Simulation summary

When AgLiCl2 (R-3m) (under uniaxial strain of -0.5% in the [0001] direction) is calculated with GGA-PBEsol, the strain energy is 0.068 meV per atom and the uniaxial stress (+ tensile, − compressive) is -0.161 GPa.
When Pd6GeSi5 (Pmm2) (using the Ni6GeSi5 cell parameters) is calculated with GGA-PBE, the calculated VBM–CBM gap is 0.00 eV.
When Ag2O3 (Fdd2) (under uniaxial strain of -0.5% in the [001] direction) is calculated with GGA-PBEsol, the a-axis lattice constant is 10.45 Å, the lattice parameter b is 12.85 Å, the c lattice constant is 3.665 Å, the calculated density is 7.120 g/cm3, the average nearest-neighbor distance is 1.978 Å and the shortest Ag–X distance (X in the first shell) is 1.956 Å. Experiment gives Ag2O3 (Fdd2) a = 10.49, b = 12.869, c = 3.664 Å (diffraction, on the paper's own axes). Experiment gives unstrained Ag2O3 (Fdd2) a density of 7.084 g/cm³.
When anhydrite (CaSO4) (Cmcm) is calculated with WC (remark: doubtful: it includes the strain energy of another functional's geometry), the formation energy is -2.29 eV atom⁻¹. When it is measured, the formation enthalpy is -1434.1 kJ/mol (insoluble anhydrite, 298.15 K).
When Sb2RuAlO6 (C2/m) is calculated with GGA-PBEsol, the formation energy is -1.42 eV atom⁻¹.
When Mo2VReS8 (P-6m2) (biaxial ε_∥ = +2%, (0001) plane) is calculated with HSE06 hybrid DFT, the magnetization M is 0.15 μB/atom.
We ran rev-vdW-DF2 on GeSe2 (P-3m1) (remark: doubtful) and found that its energy relative to the Fdd2 phase is 75.50 meV per atom.
When Sr2ZrSnO6 (I4/m) is calculated with GGA-PBE (remark: doubtful: it includes the strain energy of another functional's geometry), the formation energy is -2.69 eV atom⁻¹.
When Sb2AlP2As (I-4m2) is calculated with MACE-MPA-0 (machine-learned potential), the formation energy is 0.01 eV atom⁻¹.
When In8As5Sb3 (Cm) is calculated with vdW-DF-cx, the average volume per atom is 31.3 Å³ per atom.
We ran TPSS on Sn3S2Se4 (P-3m1) (ordered P-3m1 structure with 33% unlike-atom pairs) and found that its calculated direct gap E_g,dir is 1.027 eV.
When Al4PAs2Sb (Pm) is calculated with GGA-PBE, the reciprocal of the direction-averaged inverse hole effective mass is 0.236 m_0, the G_VRH is 37.72 GPa, the E_VRH is 94.70 GPa, the Poisson's ratio (Voigt–Reuss–Hill average) is 0.255 and the Vickers hardness (empirical model) is 5.696 GPa.
When Al3SbAs2 (P3m1) (biaxial ε_∥ = -3%, (0001) plane) is calculated with GGA-PBE, the a-axis lattice constant is 4.046 Å, the c lattice constant is 10.39 Å, the calculated density is 3.975 g/cm3, the average nearest-neighbor distance is 2.495 Å, the shortest As–X distance (X in the first shell) is 2.475 Å and the distance from As to its farthest first-shell neighbor is 2.483 Å.
When Sn3TlN (Pm-3m) is calculated with GGA-PBE, the lowest q = 0 optical phonon frequency ν_opt (minus sign if imaginary) is -237.5 cm⁻¹.
We ran LDA (VWN) on Mo2GeSi3 (Amm2) (remark: doubtful) and found that its electronic DOS in a window of about ±0.2 eV centered on the Fermi energy is 0.102 states/eV per atom.
We ran PBE+D3 on Li4PbSe2I2 (P4/mmm) and found that its K_0 is 26 GPa.
We ran PBE+U on CaNi2V2O8 (R-3) and found that its calculated gap between occupied and unoccupied bands at the sampled k-points (may overestimate the band gap, reported as 0 below 0.1 eV) is 3.25 eV.
We ran CHGNet 0.3.0 (machine-learned potential) on rhombohedral BiFeO3 (R3c) (+1.5% biaxial strain in the (0001) plane) and found that its average volume per atom is 13.1 Å³ per atom. Experiment gives unstrained BiFeO3 (R3c) a volume of 12.46 Å³/atom (298 K, diffraction).
When Ga5AlAsSb5 (Pmm2) is calculated with GGA-PBEsol, the a-axis lattice constant is 4.280 Å, the lattice parameter b is 4.284 Å, the c lattice constant is 18.09 Å, the calculated density is 5.304 g/cm3 and the average nearest-neighbor distance is 2.607 Å.
We ran PBEsol+D3 on MgZnAs2O7 (C2) (ordered C2 structure with 33% unlike-atom pairs) (remark: doubtful: it includes the strain energy of another functional's geometry) and found that its energy relative to the C2 ordering with 100% unlike pairs is -3.641 meV per atom.
We ran revPBE on In3ScO6 (R3) (on the lattice of In3GaO6) and found that its calculated direct gap E_g,dir is 2.442 eV.
When a sheet of HfZrSn2Se8 (-1.2% uniaxial strain along the shortest lattice vector) is calculated with PET-OMat-S (machine-learned potential), the strain energy is 1.023 meV per atom and the 2D uniaxial stress σ (positive in tension) is -0.681 N/m.
We ran r2SCAN meta-GGA on CsCdBr3 (P63/mmc) (under uniaxial strain of -0.5% in the [0001] direction) (remark: doubtful) and found that its reciprocal of the direction-averaged inverse hole effective mass is 0.968 m_0.
When BaCaTi2O6 (P4/mmm) is calculated with GLLB-SC (remark: doubtful), the reciprocal of the direction-averaged inverse hole effective mass is 1.366 m_0.